First-principles data

FeGa2Te4 (P-42m), +1% biaxial strain in the (001) plane by PBEsol (remark: not the ground state) => cell parameter a 5.909 Å, unit-cell parameter c 5.892 Å, volumetric mass density 5.696 g/cm^3, average nearest-neighbor distance ⟨dNN⟩ 2.585 Å, shortest bond length from Fe to its first coordination sphere 2.558 Å, distance from Fe to its farthest first-shell neighbor 2.558 Å
Cd4HgS5 (I-4m2) by PBE => cell parameter a 4.208 Å, unit-cell parameter c 29.68 Å, volumetric mass density 5.122 g/cm^3, average nearest-neighbor distance ⟨dNN⟩ 2.572 Å, shortest bond length from Hg to its first coordination sphere 2.594 Å, distance from Hg to its farthest first-shell neighbor 2.594 Å; vs experiment: Cd4HgS5 (phase not stated): density 5.492 g/cm³ (orthorhombic, calculated from X-ray cell)
Co3NiSiPb (P3m1), -1.5% uniaxial strain along [0001] by PBEsol => cell parameter a 3.946 Å, unit-cell parameter c 5.647 Å, volumetric mass density 10.27 g/cm^3, average nearest-neighbor distance ⟨dNN⟩ 2.344 Å, shortest bond length from Pb to its first coordination sphere 2.604 Å, distance from Pb to its farthest first-shell neighbor 3.162 Å
MnP-type nickel monosilicide, (001) biaxial strain, ε = +2% by PBE => cell parameter a 5.302 Å, b-axis lattice constant 3.405 Å, unit-cell parameter c 5.538 Å, volumetric mass density 5.766 g/cm^3, average nearest-neighbor distance ⟨dNN⟩ 2.303 Å, shortest bond length from Si to its first coordination sphere 2.303 Å; vs experiment: NiSi (Pnma): a = 5.173, b = 3.338, c = 5.605 Å (diffraction, on the paper's own axes); unstrained NiSi (B31 (MnP type), Pnma): density 5.86 g/cm³